DFT results

Crystal, Symmetry, lab value, Functional, Atomic volume [A^3/atom]
La₆Sb₂PTe₃, C2/m, -, r²SCAN+rVV10, 33.1
Sc₃Cu₈Ag, P3m1, -, DFT (r2SCAN), 14.3
AgSe, Cmcm, -, r²SCAN+rVV10, 24.4
AgPbZnCl₅, C2/c, -, r²SCAN+rVV10, 27.6
Cs₃InBi₂, Ibam, -, r²SCAN+rVV10, 48.2
Y₆Fe₂In, Immm, -, DFT (r2SCAN), 26.5
RaP3, C2/m, -, r²SCAN+rVV10, 26.0
TaF₅ (tantalum pentafluoride), Pnma, TaF5 (C2/m): volume = 14.23 Å³/atom (diffraction), r²SCAN+rVV10, 15.1
Ca4La, R-3m, -, DFT (r2SCAN), 42.2
MnCu₄In, F4̄3m, -, DFT (r2SCAN), 13.8
Fe3RhIr2, Cmmm, -, DFT (r2SCAN), 13.3
Ba₂Te₃, P1̄, -, r²SCAN+rVV10, 41.7
K₃Ca(CO₃)(PO₄), P2₁/m, -, DFT (r2SCAN), 15.3
Hf6FeBi2, P-62m, -, DFT (r2SCAN), 21.4
AlI3, P21/c, volume = 41.17 Å³/atom (diffraction), r²SCAN+rVV10, 40.9
Ca₂Ni₃PtSb₄, P4̄m2, -, DFT (r2SCAN), 20.4
Rb₃AlH₆, Fm3̄m, -, DFT (r2SCAN), 17.1
Hf₂AgIn, P4/mmm, -, DFT (r2SCAN), 20.3
Na₃BiHg₂O₆, C2/m, -, DFT (r2SCAN), 13.6
Y₄PdZn₂Al, R3̄m, -, DFT (r2SCAN), 22.5
Hf₂Zr₄C₃P₃, C2/c, -, DFT (r2SCAN), 15.6
CaAu₆Sb₂, C2/m, -, DFT (r2SCAN), 22.7
La2MgNi9, R3m, -, DFT (r2SCAN), 14.3
AlAs₃S₅Cl₄, P2₁/m, -, r²SCAN+rVV10, 26.2